crystal & space group & case & method & result & lab value \\
\hline
Br2F2Ta & Cmmm & - & r2SCAN+rVV10 & density 5.94 g/cm³; energy above competing phases 59 meV/atom; cohesive energy 4.73 eV/atom & - \\
Ag2HF3 & P-1 & - & r²SCAN & least direct gap in r2SCAN, from whose bands the model starts 1.54 eV & - \\
AuBaHSe & R3m & - & HSE06 & energy of formation -0.96 eV/atom & - \\
Na2NiRuAs2 & Ibam & - & r²SCAN & root-mean-square Fermi velocity 2.99 10⁵ m/s; ratio of the middle to the lowest plasma frequency 2.6 & - \\
Ga5O12Sc3 & Pm & - & an optimally tuned hybrid (PBE-based, with a spin-orbit correction) & calculated excess of the least direct gap over the band gap, by the optimally tuned hybrid 0.00 eV & - \\
β-LiSn & - & - & r²SCAN & share of sunlight that a flat surface absorbs 35 %; plasmonic quality −ε1/ε2 at 800 nm 0.02; reflectance at 800 nm 59 %; transmittance of daylight through a film 10 nm thick 16 %; contrast of the reflectance between polarisations at 800 nm 12 points; ratio of the second-greatest to the greatest of the three principal plasma energies 0.98 & - \\
AsBa2BiO6 & Cmc21 & - & PBEsol, for one domain at 0 K & size of the longitudinal piezoelectric coefficient d along c 2.4 pC/N & - \\
Al2Si2O7 & P-31m & - & HSE06 & electronic permittivity 2.51; lowest optical vibration at Γ 229 cm⁻¹; highest vibration at Γ, with the longitudinal shift 1307 cm⁻¹ & - \\
BePd7 & R32 & wavelength: 633, thickness: 10 & r²SCAN & yellowness b* 2; chroma C* 2; share of sunlight that a flat surface absorbs 33 %; transmittance of daylight through a film 10 nm thick 20 %; width of the hyperbolic range of photon energy 0.00 eV; contrast of the reflectance between polarisations at 633 nm 1 points & - \\
Cs2Hf2KS10Sc3 & C2/m & - & r2SCAN+rVV10 & density 3.88 g/cm³; energy above competing phases -1 meV/atom; cohesive energy 5.31 eV/atom & - \\
TlBiS2 & P-6m2 & - & optB86b-vdW & volume 27.1 Å³/atom & TlBiS2 (R-3m): volume = 26.59 Å³/atom (295 K, diffraction) \\
AgBa2I2S2 & I4/mmm & - & phonons alone in r2SCAN, at 300 K & mean free path of electrons at 300 K in r2SCAN 14.3 nm & - \\
LaO6SbSn & R3 & - & HSE06 & calculated least direct gap 3.27 eV; density 6.46 g/cm³; energy above competing phases 187 meV/atom & - \\
α-O5V2 & - & - & r2SCAN+rVV10 & density 3.50 g/cm³; cohesive energy 5.94 eV/atom & density = 3.357 g/cm³ (rhombic, 291 K), cohesive energy = 3802 kJ/mol (orthorhombic, atomization energy at 0 K) \\
PTi2 & P-62m & - & r²SCAN & volume 14.7 Å³/atom & - \\
LiYC & P-6m2 & - & HSE06 & volume 13.4 Å³/atom & - \\